Computed values

[HSE06] Cu1 Mg1 Pd2 [Fm3̄m] (remark: doubtful: it includes the strain energy of another functional's geometry): ΔEf = -0.63 eV per atom
[mBEEF] Ge1 Hg1 Rb2 Se4 [I4̄], (100) face, t_film = 3.9 Å: conduction band minimum below the vacuum level = 3.86 eV
[BLYP] SrNi2In2, (001) film, about 10 Å thick (on the ordered crystal's own axes): mean density of states in a window of roughly ±0.2 eV centred on EF = 0.725 states/eV per atom
[HSE06] Ag3 Au2 In2 [C2/m], Cu_Ag defect (next to 5 Ag, 4 Au and 3 In), substituted fraction x = 1/12 (remark: doubtful: it includes the strain energy of another functional's geometry): energy of substitution = 0.15 eV
[HSE12s] Nb1 Ta2 W5 [I4/mmm], (100) face, t_film = 6.8 Å (remark: doubtful: it includes the strain energy of another functional's geometry): surface energy per unit area = 3.55 J/m2
[HSE06] Ti3Te4 [C2/m], (110) surface, 10.7 Å film: theoretical electronic band gap = 0.00 eV
[HSE06] As2 Mg2 Y1, thin film exposing the (112̄0) face, approximately 11 Å thick, indexed in the ordered unit cell, with Cd on the outermost Mg sites: theoretical electronic band gap = 0.00 eV
[optB88-vdW] Pd9AgSn2 [P4/mmm], Co substituting for Pd (site 2 of 4), 1 in 18 (remark: doubtful: it includes the strain energy of another functional's geometry): energy of substitution = 1.09 eV
[HSE06] TiMo2Ge6 [C222], neutral Ge vacancy (next to 5 Ge, 2 Mo and 3 Ti), 36-atom cell, from the pure elements (remark: doubtful: it includes the strain energy of another functional's geometry): E_f = 1.15 eV
[r2SCAN+SOC] CaPt2GeSi [P4/nmm], (100) surface, 10.6 Å film: surface energy per unit area = 0.93 J/m2
[LDA] MgCu2In [Fm-3m], (110) surface, 6.6 Å film (remark: doubtful: it includes the strain energy of another functional's geometry): surface energy per unit area = 1.24 J/m2
[HSE06] Cd2GeSiP4 [I-4]: G_Hill = 41.78 GPa, Young's modulus E in the Hill approximation = 106.6 GPa, elastic stiffness coefficient c11 = 121.6 GPa, elastic stiffness coefficient c12 = 57.03 GPa, elastic stiffness coefficient c13 = 62.34 GPa, elastic stiffness coefficient c33 = 106.6 GPa
[MS-PBEl] B1 Pt2 [P6₃/mmc], F_B defect, substituted fraction x = 1/8: mean density of states in a window of roughly ±0.4 eV centred on EF = 0.484 states/eV per atom
[r2SCAN] Fe1 Ni2 Pd1 Pt1 [P1]: density = 12.26 g/cc, ⟨dNN⟩ = 2.526 Å, unit-cell parameter a = 4.561 Å, b lattice parameter = 5.274 Å, c-axis lattice parameter = 5.859 Å, average bond length from Ni to its 12 closest atoms = 2.617 Å
[r2SCAN] TiV2 [Fd-3m], neutral Ti vacancy, 24-atom cell, Ti-rich: E_f = 3.00 eV
[PBEsol] Ba4AuAg2 [C2/m], (010) surface, 12.0 Å film: surface energy per unit area = 0.51 J/m2
[PBEsol] Cu1 Ga1 Mn1 [P6₃/mmc], Au_Cu defect, substituted fraction x = 1/12: unit-cell parameter a = 4.114 Å, c-axis lattice parameter = 5.274 Å, mean dopant-site bond length (CN = 11) = 2.673 Å, relative change in mean atomic volume = 1.723 %
[r2SCAN] IrO2 [P42/mnm], Na substituting for Ir, 1 in 8: unit-cell parameter a = 4.525 Å, c-axis lattice parameter = 3.155 Å, mean dopant-site bond length (CN = 6) = 2.121 Å, relative change in mean atomic volume = 1.443 %
[r2SCAN] As1 Ba4 Cl1 Se2 [P2/m], Si_As defect, substituted fraction x = 1/4: total spin magnetic moment of the cell = 1 Bohr magnetons, largest local spin magnetic moment μ_spin = 0.549 Bohr magnetons
[MACE-MPA-0 (machine-learned potential)] ordered Hf₁.₅Zr₀.₅TaWSi₂ [Pm]: ΔEf = -0.68 eV per atom
[HISS] Al2 Cu3 Ga1 Se6 [C2]: theoretical max. energy gap near EF = 2.547 eV, theoretical HOMO-LUMO gap = 2.547 eV
[r2SCAN] ordered ScHf₀.₅Zr₂Ti₀.₅ [P4/mmm], V_Sc⁰ defect (next to 4 Hf and 8 Zr), 32-atom supercell: mean density of states in a window of roughly ±0.4 eV centred on EF = 1.402 states/eV per atom
[TM] Ag2 Au1 Pt1 [R3̄m], (112̄0) face, t_film = 5.6 Å (remark: doubtful): mean density of states in a window of roughly ±0.2 eV centred on EF = 0.546 states/eV per atom
[HSEsol] Y3ScAl4 [P4/mmm]: theoretical electronic band gap = 0.00 eV
[r2SCAN+rVV10] As3 Ga2 In5 P4 [Cm], S_P defect (site 3 of 4), substituted fraction x = 1/12 (remark: doubtful): energy of substitution = 0.00 eV
[r2SCAN+SOC] Al6 Ir1 Ni1 Ru4 [P4mm], V_Al⁰ defect (site 5 of 6), vs. pure elements, 48 atoms/cell (remark: doubtful: it includes the strain energy of another functional's geometry): E_f = 4.72 eV
[r2SCAN] Ba5 O15 Ta4 [P3̄m1], Pb_Ta defect (3-fold site), substituted fraction x = 1/4: theoretical max. energy gap near EF = 2.180 eV, theoretical HOMO-LUMO gap = 0.000 eV; vs expt.: undoped Ba5 O15 Ta4 (P-3m1): band gap 3.98 eV (powder, UV-vis diffuse reflectance)
[rVV10] As1 I1 Te1 [P2₁/m], V_As⁰ defect, vs. pure elements, 24 atoms/cell: E_f = 1.58 eV
[SevenNet-l3i5 (machine-learned potential)] Zr3Mn2Zn [P4/mmm]: average volume per atom = 17.5 Å³ per atom
[optB86b-vdW] MgRuNiGa [F-43m], (110) surface, 8.4 Å film: E_vac − EF = 4.37 eV
[HSE06] Cd2 Te3 Zn1 [P1], Se_Te defect (site 6 of 6), substituted fraction x = 1/12 (remark: doubtful: it includes the strain energy of another functional's geometry): energy of substitution = -0.31 eV
[HSE06] Pd4 Si2 Sr1 [P4₂/mnm]: mean density of states in a window of roughly ±0.4 eV centred on EF = 0.378 states/eV per atom